| Formula | Symmetry | Case | experiment | Method | Remark | Result |
|---|---|---|---|---|---|---|
| CsRbKSb | F-43m, no. 216 | - | - | DFT-HSE06 | - | average volume per atom 43 Å3/atom |
| GaAlB2P4 | Amm2, no. 38 | -3% (001) biaxial strain | - | DFT-HSE06 | - | frequency of the lowest Γ-point optical mode (negative values denote imaginary frequencies) 105.0 cm⁻¹ |
| HfTiN2O | I4mm, no. 107 | - | - | SevenNet-0 (machine-learned potential) | - | elastic modulus C44 13.83 GPa; VRH Poisson's ratio 0.415; polycrystalline longitudinal sound velocity 5.472 km/s; transverse sound velocity vt of the polycrystalline aggregate 2.083 km/s; Debye temperature from elastic constants 279.7 K |
| inverse Heusler Mn2CoSi | - | - | - | DFT-PBEsol | without LO-TO splitting | top zone-centre optical mode 336 cm⁻¹ |
| CBiO3 | R-3m | - | - | optPBE-vdW | - | average volume per atom 14 Å3/atom |
| Cs2AgAlCl6 | Fm-3m, no. 225 | constrained to the Cs2KAlCl6 lattice | - | r²SCAN+D3(BJ) | - | theoretical direct gap Eg,dir 2.946 eV |
| ZnRh2In | Fm-3m, no. 225 | - | - | DFT-r2SCAN | - | frequency of the lowest Γ-point optical mode (negative values denote imaginary frequencies) 171.5 cm⁻¹ |
| ordered GaP0.6Sb0.4 | R3m, no. 160 | ε_[11-20] = +0.8%, uniaxial | - | DFT-PBEsol | - | unit-cell edge length c 49.56 angstrom; mass density 4.857 g/cc; mean distance to the closest neighbouring atom 2.409 angstrom; shortest bond length from Ga to its first coordination sphere 2.344 angstrom; maximum distance from Ga to its first-shell neighbors 2.641 angstrom; average strain perpendicular to the loading direction -0.199 % |
| TaTi4Al5 | P4/mmm, no. 123 | - | - | DFT-r2SCAN | - | ab-plane electron-phonon resistivity at 300 K 15.89 micro-ohm cm; ρc (phonon-limited, 300 K) 32.61 micro-ohm cm; electron-phonon coupling parameter 0.392; electron mean free path at 300 K 6.358 nm |
| CsVI6 | C2/m, no. 12 | - | - | DFT-PBEsol | - | electronic DOS in a window of about ±0.2 eV centered on the Fermi energy 0.858 states/eV per atom; spin polarization near the Fermi level 56.11 %; maximum site-projected spin moment 1.275 μ_B |
| Cu2ZnGeS3Te | Cm | +3% shear strain between [001] and [010] | - | DFT-PBEsol | - | strain energy 2.042 meV per atom; σ_shear 1.091 GPa |
| PbRuTeO6 | P312, no. 149 | 5 GPa | - | MACE-MPA-0 (machine-learned potential) | - | frequency of the lowest Γ-point optical mode (negative values denote imaginary frequencies) 83.68 cm⁻¹ |
| NiAuAl2 | P3m1, no. 156 | - | - | DFT-PBEsol | - | E_form -0.2 eV/atom |
| MgS | P63mc | - | MgS (Fm-3m): volume = 17.61 Å³/atom (diffraction) | DFT-PBEsol | - | average volume per atom 23 Å3/atom |
| InGaSSe | R3m | -3% biaxial strain in the (0001) plane, other dimensions held | - | r²SCAN+D4 | - | strain energy 17.94 meV per atom; mean in-plane stress (negative in compression) -4.020 GPa |
| Mg5CdPt4Au2 | I4/mmm, no. 139 | 15 GPa | - | MACE-MPA-0 (machine-learned potential) | - | average volume per atom 15 Å3/atom |
| Na2Ag2ThS4 | C2/m | - | - | DFT-HSE06 | - | theoretical direct gap Eg,dir 2.573 eV |
| Mg2Zn2STe2Se | Pm, no. 6 | constrained to the Cd2Zn2STe2Se lattice | - | DFT-PBEsol | - | frequency of the lowest Γ-point optical mode (negative values denote imaginary frequencies) 40.84 cm⁻¹ |
| MgMnTeO6 | P312, no. 149 | - | - | SevenNet-l3i5 (machine-learned potential) | not the ground state; without LO-TO splitting | top zone-centre optical mode 641 cm⁻¹ |
| CoPdCu2N | P4/mmm, no. 123 | - | - | DFT-r2SCAN | - | electronic DOS in a window of about ±0.2 eV centered on the Fermi energy 0.337 states/eV per atom; spin polarization near the Fermi level -61.46 %; maximum site-projected spin moment 1.646 μ_B |
| AgCu5 | P4/mmm, no. 123 | ε_[110] = +0.75%, uniaxial | - | EAM (force field) | - | strain energy 0.188 meV per atom; longitudinal stress in uniaxial tension (+) or compression (−) 0.640 GPa |
| LiAgIn2Se4 | I-4, no. 82 | - | - | HLE17 | - | electron effective mass 0.25 m_e |
| HfTaIn4 | P4/mmm, no. 123 | +2% (001) biaxial strain | - | BLYP | - | average volume per atom 25 Å3/atom |
| HfTaGe | Fmmm, no. 69 | - | - | optB88-vdW | - | electronic DOS in a window of about ±0.2 eV centered on the Fermi energy 0.528 states/eV per atom |